We ran DFT-PBEsol on SrRuFeO6 in P312, no. 149 (remark: doubtful: a reported test of magnetic order or of stability may not show what is said of it) and found that its magnetic moment is 0.01 μB per atom.
When Fe2Pt2CuNi2 in C2/m, no. 12 is calculated with DFT-PBEsol, the magnetic moment is 1.05 μB per atom.
When CoAgNi5 in R3m, no. 160 (lattice fixed to that of CoAgCu5) is calculated with DFT-r2SCAN, the magnetic moment is 0.81 μB per atom.
When Fe2Pt6CuAg in Cm, no. 8 is calculated with rSCAN, the magnetic moment is 0.82 μB per atom.
We ran r2SCAN+rVV10 on MnCo2Ni9 in P4/mmm (at 4 GPa) and found that its magnetic moment is 1.17 μB per atom.
We ran DFT-r2SCAN on Co5Ni4 in I4/mmm, no. 139 and found that its magnetic moment is 1.31 μB per atom.
When LaMnNP in P4/nmm, no. 129 (ferromagnetically ordered) is calculated with TM, the magnetic moment is 0.41 μB per atom.
When ErTi2Ga4 in I4/mmm, no. 139 (+1% isotropic strain within the (001) plane) is calculated with DFT-PBEsol, the magnetic moment is 0.37 μB per atom. Experimentally, unstrained ErTi2Ga4 (I4/mmm) has a saturation moment per atom of 1.286 μB (magnetisation).
When Nb2FeIr3 in Cmmm, no. 65 is calculated with TM, the magnetic moment is 0.16 μB per atom.
We ran DFT-r2SCAN on vanadium monotelluride in Cmcm, no. 63 (lattice fixed to that of VSe) and found that its magnetic moment is 0.00 μB per atom.
We ran LDA+U on cesium tetrabromomanganate(II) in I4/mmm, no. 139 (remark: not the ground state) and found that its magnetic moment is 0.71 μB per atom.
We ran optB88-vdW on L10 CoPt in P4/mmm and found that its magnetic moment is 1.09 μB per atom. Measurements on it find a net moment of 1.2 μB/atom.